Simulation summary

orthorhombic Ti6NbAl5 in Cmmm, under biaxial strain of +2.4% in the (010) plane, other dimensions fixed; r2SCAN+SOC (remark: doubtful: the average over energy may be far from the value at the Fermi level itself, and can even change the other way); near-Fermi-level density of states (DOS, window half-width ≈ 0.4 eV) 0.824 states/eV per atom
cubic Zr4Au4AlGa3 in P-43m, +1% axial strain in the [001] direction; r2SCANh; absorption edge at α = 10 μm⁻¹ 1.440 eV; reflectance at 589 nm 47.83 %; n(589 nm) 5.222; extinction coefficient at 589 nm 1.151; n(193 nm) 1.673; extinction coefficient at 193 nm 2.066
β-BaCu2S2, +0.75% axial strain in the [110] direction; PET-MAD-S 1.6 (machine-learned potential); frequency of the lowest Γ-point optical mode (negative values denote imaginary frequencies) 73.78 1/cm
trigonal TiZrPtS6 in P3m1; N12 (remark: doubtful: it includes the strain energy of another functional's geometry); formation energy -0.93 eV atom⁻¹
tetragonal SrSnO3 in I4/mcm, -3% biaxial strain in the (001) plane; SevenNet-0 (machine-learned potential); ΔE vs. the undeformed cell 19.71 meV per atom; ⟨σ_∥⟩ (tension positive) -7.952 GPa
monoclinic CoNi4Si10 in C2/m, -2% axial strain in the [001] direction; DFT (r2SCAN); V/N 12.6 A^3/atom
monoclinic Mg2Cu2Si3 in C2/m; BLYP (remark: doubtful: it includes the strain energy of another functional's geometry); formation energy 0.12 eV atom⁻¹
monoclinic BaWP3 in C2/m; rMGGAC; near-Fermi-level density of states (DOS, window half-width ≈ 0.2 eV) 0.282 states/eV per atom
Fe3Ir4Si in I4/mmm; DFT (r2SCAN); formation energy -0.32 eV atom⁻¹
rhombohedral Au5InF8 in R-3m; DFT (PBEsol); V/N 15.6 A^3/atom
triclinic C10H6Cl2N2O4 in P-1, -2% (001) biaxial strain; r2SCAN+D3(BJ); V/N 11.2 A^3/atom; vs experiment: unstrained C10H6Cl2N2O4 (P-1): volume 12.18 Å³/atom (230 K, diffraction)
rhombohedral WRuNiSi3 in R3m; DFT (PBEsol); V/N 14.6 A^3/atom
orthorhombic Li2HgSiSe4 in Pmn2_1; WC; calculated E_g 1.31 eV
monoclinic MnRuIr4 in P2/m; PBEsol+DMFT; long-time d-shell moment in the paramagnet (maximum over sites) 1.863 μB; largest instantaneous d-electron local moment 2.679 μB; effective mass enhancement 2.225
beta-Po; PET-MAD-S 1.6 (machine-learned potential); compression modulus 44 GPa
Ti2RuNiP2 in I-42d; hybrid DFT (HSE06); V/N 14.5 A^3/atom
tetragonal NiPtCu6 in P4/mmm; PET-OMat-S (machine-learned potential); frequency of the lowest Γ-point optical mode (negative values denote imaginary frequencies) 99.11 1/cm
rhombohedral MgLa2TaO6 in R-3; DFT (r2SCAN) (remark: doubtful: a missing or small moment may come from starting with too little spin, or none); near-Fermi-level density of states (DOS, window half-width ≈ 0.2 eV) 0.411 states/eV per atom
trigonal AuGaSSe in P3m1; r2SCAN+D3(BJ); near-Fermi-level density of states (DOS, window half-width ≈ 0.2 eV) 0.653 states/eV per atom; avg. Fermi velocity v_F 4.355 10⁵ m/s; Voigt–Reuss–Hill shear modulus 6.53 GPa; Hill Young's modulus E_H 17.57 GPa; C11 33.97 GPa; C12 -1.95 GPa
orthorhombic Sc8AsPBi6 in Immm; DFT (LDA); near-Fermi-level density of states (DOS, window half-width ≈ 0.4 eV) 0.282 states/eV per atom
hexagonal Ba4Au4AsPBi2 in P-6m2; DFT (r2SCAN); calculated E_g 0.00 eV
D8m W5Si3; hybrid DFT (HSE06); V/N 14.2 A^3/atom
orthorhombic RuCo5 in Cmmm; DFT (LDA) (remark: doubtful: it includes the strain energy of another functional's geometry); formation energy 0.19 eV atom⁻¹
MgIn2SiSn2 in Ibam; SOGGA11 (remark: doubtful: it includes the strain energy of another functional's geometry); formation energy 0.01 eV atom⁻¹